Crystal, Space group, Case, experiment, Method, Remark, Result
Ta₂MoAlN₂, "P4/nmm, tetragonal", "neutral Ta monovacancy (V_Ta) (site 2 of 2), relative to the pure elements, supercell of 48 atoms", -, MS-PBEl, doubtful: it includes the strain energy of another functional's geometry, defect formation energy -0.52 eV
MgPt₅Ga, "P4/mmm, tetragonal", "neutral interstitial B (Bᵢ), 28-atom supercell", -, HISS, -, density of states within about 0.4 eV of the Fermi level 0.439 states/eV per atom
Ba₃MgFe₂O₉, "P-3m1, trigonal", "neutral Ba monovacancy (V_Ba) (site 2 of 2), 30-atom supercell", -, r2SCAN+rVV10, "doubtful: the moment doesn't fit the electron count, so bands are partly filled on this k-mesh", net spin moment of the cell 1.044 μB; largest spin moment on one atom 2.236 μB
Sr₃V₂O₈(100), "C2, monoclinic", 13.1 Å thick layer, -, PET-OMat-S (machine-learned potential), -, surface energy 0.59 J/m²
Fe₂TlS₂, "I4/mmm, tetragonal", -, "a = 3.755, c = 13.35 Å (X-ray diffraction)", r2SCAN meta-GGA, -, lattice constant a 3.652 Å; lattice constant c 13.06 Å
Ni₃C, "R-3c, rhombohedral", "F at the C position (F_C), 1 of 8 replaced", -, HSE06 hybrid DFT, "doubtful: the average over energy may be far from the value at the Fermi level itself, and can even change the other way", density of states within about 0.4 eV of the Fermi level 0.332 states/eV per atom
Ta₃WS₇Se, "Cm, monoclinic", "neutral Ta monovacancy (V_Ta) (site 3 of 3), 36-atom supercell", -, HSE06 hybrid DFT, -, density of states within about 0.4 eV of the Fermi level 0.424 states/eV per atom
WMo₃S₆Se₂, "Imm2, orthorhombic", "neutral Se monovacancy (V_Se), 24-atom supercell", -, HSE06+D3(BJ), -, calculated widest gap near the Fermi level 0.903 eV; calculated gap between filled and empty levels 0.903 eV
kotulskite (PdTe), -, -, volume = 21.17 Å³/atom (diffraction), vdW-DF3-opt1, -, volume 21.4 Å³ per atom
chalcopyrite-type CuPN₂, -, "Ru at the Cu position (Ru_Cu), 1 of 8 replaced", -, r2SCAN+D3(BJ), -, net spin moment of the cell 3 μB; largest spin moment on one atom 1.822 μB
CdSnSeTe, "R3m, rhombohedral", -, -, rev-vdW-DF2, doubtful: the gap is so narrow that the bands may be crossed or inverted, calculated band gap 0.12 eV
AlBrI2, Cm, "neutral Al vacancy, 36-atom cell", -, DFT-LDA, doubtful, net spin moment of the cell 0.033 μB; largest spin moment on one atom 0.006 μB